trigonal BaSi₂ [P-3m1], (0001) in-plane biaxial strain of +1.5% / r²SCAN+D3(BJ) / mean atomic volume 25.7 Å3/atom; vs experiment: unstrained BaSi2 (P-3m1): volume = 25.20 Å³/atom (diffraction)
GaIn₃ [Pm-3m] / DFT-LDA / mean atomic volume 22.8 Å3/atom
NaICl₆ [R-3] / r²SCAN-L / mean atomic volume 27.0 Å3/atom
Cd₃MgS₄ [Pmm2] / r²SCAN+SOC / mean atomic volume 24.6 Å3/atom
GaBNP [P3m1], under 2 GPa pressure / r²SCAN-L / mean atomic volume 11.7 Å3/atom
TaScSr₂O₆ [R-3] / LC-ωPBE / mean atomic volume 13.0 Å3/atom
Ag₅CdSr [I-4m2] / r2SCAN meta-GGA / mean atomic volume 20.8 Å3/atom
SnMgSSe [C2/m] / HISS / mean atomic volume 22.7 Å3/atom
AlGaS₂Se [Cm] / SCAN+rVV10 / mean atomic volume 22.5 Å3/atom
InMnAgS₃ [P1] / DFT (PBEsol) / mean atomic volume 22.4 Å3/atom
InNi₃Si₂ [P6/mmm] / AM05 / mean atomic volume 13.6 Å3/atom
OsYGe₃ [I4mm] / DFT (PBEsol) / mean atomic volume 18.9 Å3/atom
CaMgAu2 [P4/mmm] / DFT (PBEsol) / mean atomic volume 20.1 Å3/atom
ZrZn₆O₈ [Fm-3m] / rigid-ion Morse (force field) / mean atomic volume 10.4 Å3/atom
Sc₂InYTe₂ [P4mm] / PET-OMAD-S (machine-learned potential) / mean atomic volume 25.4 Å3/atom
ZnAlCu₂Mg₈ [P422], under uniaxial strain of -1% in the [001] direction / r²SCAN+D3(BJ) / mean atomic volume 18.3 Å3/atom